When SrZrO3 (Pnma) is measured, the volume is 13.79 Å³/atom (diffraction). DFT (r2SCAN) predicts that strontium zirconium trioxide (space group C2/m) has an atomic volume of 15.3 Å³ per atom.